Simulation summary

r2SCAN meta-GGA predicts that TiSi₂O₆ [No. 5] has a mean bond length between the Ti site and its 4 nearest neighbours of 1.809 Å. MACE-MPA-0 (machine-learned potential) predicts that aluminium sulfide (Al₂S₃) [No. 167] has an average volume per atom of 17.6 A^3/atom. r2SCAN meta-GGA gives lead scandium niobate (Pb₂ScNbO₆) [No. 123] (remark: doubtful) a me* of 0.47 mₑ. PET-OMat-S (machine-learned potential) predicts that YNbO4 [P21] (-3% biaxial strain in the (001) plane) has an E_strain of 21.77 meV per atom and an average in-plane stress (σxx + σyy)/2 (tensile > 0) of -9.586 GPa. PBE+D3(BJ) predicts that Sn2O [I41/amd] has an E_f of -0.51 eV per atom. r2SCAN meta-GGA gives Pb₄Zr₂Sb₂O₁₃ [No. 44] (uniaxially strained by -2.4% along [100]) an average volume per atom of 14.4 A^3/atom. mBJ gives YScIn₂N₄ [No. 25] (uniaxially strained by +1.6% along [100]) a theoretical lowest direct bandgap of 2.258 eV. PBE+D3 predicts that Li₂MgSi₂O₆ [No. 148] (at 12 GPa) has a me* of 0.52 mₑ. DFT (PBE) predicts that IrPtGeSi [No. 6] (biaxially strained by -0.5% in the (010) plane) has an electronic density of states near the Fermi level (within about 0.2 eV) of 0.155 states/eV per atom, an E_strain of 0.742 meV per atom and an average in-plane stress (σxx + σyy)/2 (tensile > 0) of -1.479 GPa. GFN1-xTB (tight binding) gives B₇N₆Sb [No. 119] an average volume per atom of 7.4 A^3/atom. DFT (PBE) predicts that anatase titanium dioxide [No. 141] (uniaxially strained by -0.75% along [001]) has a min. optical phonon freq. at Γ (imag. as negative) of 115.1 cm-1, an average high-frequency dielectric constant of 6.722, a n∞ (orientational average) of 2.593 and a birefringence (ne − no) of -0.105. Experimentally, unstrained TiO2 (anatase, I41/amd) has an electronic permittivity of 6.25 (single crystal, from square of refractive index), a refractive index of 2.55 (visible) and a size of the birefringence of 0.073 (at 589 nm). SCAN gives D022 zirconium trialuminide (constrained to the ZrGa₃ lattice) (remark: doubtful) a mean Fermi velocity ⟨vF⟩ of 6.811 10⁵ m/s. DFT (PBE) gives PtNiSi₄ [No. 166] an average volume per atom of 15.0 A^3/atom. DFT (PBE) gives In₄Ga₃As₇ [No. 160] (43% unlike-species pairs, R3m ordering) a crystallographic density Dx of 5.210 g/cm3, an average distance from each atom to its closest neighbor of 2.559 Å, a cell length a of 4.249 Å and a unit-cell parameter c of 72.95 Å. r2SCAN meta-GGA predicts that ordered Ge₀.₅Sn₀.₅N [No. 166] has a cell length a of 3.289 Å, a unit-cell parameter c of 16.57 Å, a crystallographic density Dx of 7.035 g/cm3, an average distance from each atom to its closest neighbor of 2.297 Å, a minimum first-shell distance around N of 2.241 Å and a distance from N to its farthest first-shell neighbor of 2.466 Å. DFT (PBEsol) gives In₂CuSn [No. 12] (at 0.5 GPa) a distance from Cu to its farthest first-shell neighbor of 2.699 Å and a relative volume change of -0.809 %. r2SCAN+rVV10 gives ordered Sn₀.₅Si₀.₅O₂ [No. 109] (+2.4% biaxial (001) strain at constant perpendicular cell length) a theoretical lowest direct bandgap of 2.843 eV. AM05 predicts that Sr₂TiNbO₆ [No. 87] (biaxially strained by -1.5% in the (001) plane) has a theoretical electronic band gap of 0.00 eV. r2SCAN meta-GGA gives ZrCo2 [Fd-3m] (+0.5% biaxial strain in the (001) plane) an average volume per atom of 13.4 A^3/atom. In experiments on unstrained ZrCo2 (Fd-3m), the volume is 13.89 Å³/atom (diffraction). DFT (PBEsol) predicts that PtCu₅ [No. 164] has an electronic density of states near the Fermi level (within about 0.2 eV) of 0.332 states/eV per atom. rVV10 gives VFeP₂S₆ [No. 5] (at 3 GPa) an average volume per atom of 18.2 A^3/atom. r2SCAN meta-GGA gives Hf3ZrO8 [Amm2] an average volume per atom of 11.0 A^3/atom. PET-OMat-S (machine-learned potential) predicts that Cs₆CoZnCl₁₀ [No. 121] (uniaxially strained by -0.8% along [110]) has an E_strain of 0.095 meV per atom and an axial stress under uniaxial loading (tensile positive) of -0.108 GPa. DFT (PBEsol) predicts that La₂MnHfO₆ [No. 123] has an E_f of -3.02 eV per atom.